Calculations on a (11-20) slab of hexagonal-diamond Ge (P6₃/mmc) (8.1 Å film, hydrogen-capped) with RPBE yield a computed band gap of 1.52 eV.

With PET-OMat-S+D3(BJ) (machine-learned potential), we obtain for a neutral Se monovacancy (V_Se) (site 2 of 2) in epsilon-InSe (32-atom cell, Se-rich) a formation enthalpy of 2.38 eV.

With PBE, we obtain for Zn on the Ga site (Zn_Ga) (4-fold site) in Ga₂AlInO₆ (Cm) (1 in 6) a net magnetic moment of the simulation cell (spin only) of 1 μ_B and a maximum site-projected spin moment of 0.187 μ_B.

Calculations on CoPtNi₂Si₄ (Pm) with PET-OMat-S (machine-learned potential) yield a bulk elastic modulus of 174 GPa.

Calculations on a (10-10) slab of CrF₃ (R-3c) (7.1 Å film) with HSE06 yield a maximum site-projected spin moment of 2.424 μ_B.

With LDA, we obtain for a (101) slab of bct C (I4/mmm) (6.5 Å film, hydrogen-capped) a conduction band minimum below the vacuum level of 1.11 eV.

With PBE, we obtain for a (11-20) slab of NbCu (P6₃/mmc) (8.0 Å film) a work function Φ of 4.81 eV.

With PBE+D3, we obtain for a (11-20) slab of Al₂AsSb (R3m) (4.2 Å film) (remark: doubtful: it includes the strain energy of another functional's geometry) a surface formation energy of 0.64 J/m2.

With PW91, we obtain for a (100) slab of AuCu₂Sn (Ama2) (8.9 Å film) a near-Fermi-level density of states (DOS, window half-width ≈ 0.2 eV) of 0.293 states/eV per atom.

Calculations on the (010) surface of Ge2SeTe (Cm) (10.1 Å film) with WC (remark: doubtful: it includes the strain energy of another functional's geometry) yield a surface formation energy of 0.49 J/m2.

With HSE06, we obtain for a freestanding sheet of As₂Sb₂SeTe₅ (Pm) (2 layers) a computed minimum direct band gap of 0.684 eV.

Calculations on Fe₃CoPdNi (Amm2) with r²SCAN (remark: doubtful: it relaxed to a cell whose proportions differ from the given one's by over 8%) yield a near-Fermi-level density of states (DOS, window half-width ≈ 0.4 eV) of 0.754 states/eV per atom, a spin polarization P close to the Fermi level of -65.80 % and a maximum site-projected spin moment of 3.162 μ_B.

Calculations on a (110) slab of RuCoPtNi (P4mm) (7.4 Å film) with PBEsol yield a work function Φ of 5.19 eV.

Experimentally, BP (F-43m) has a smallest direct gap of 4.25 eV (film, photo- and electroreflectance). With HSE06@PBE, we obtain for a (10-10) slab of wurtzite BP (P6₃mc) (13.8 Å film) a computed minimum direct band gap of 2.204 eV.

Calculations on a slab model of the (11-20) surface of ZnSe (about 8 Å thick, with Te for the outermost Se) with HSE06 yield a conduction band minimum below the vacuum level of 3.07 eV.

Calculations on TiTaC (Imma) with LDA yield a near-Fermi-level density of states (DOS, window half-width ≈ 0.4 eV) of 0.632 states/eV per atom.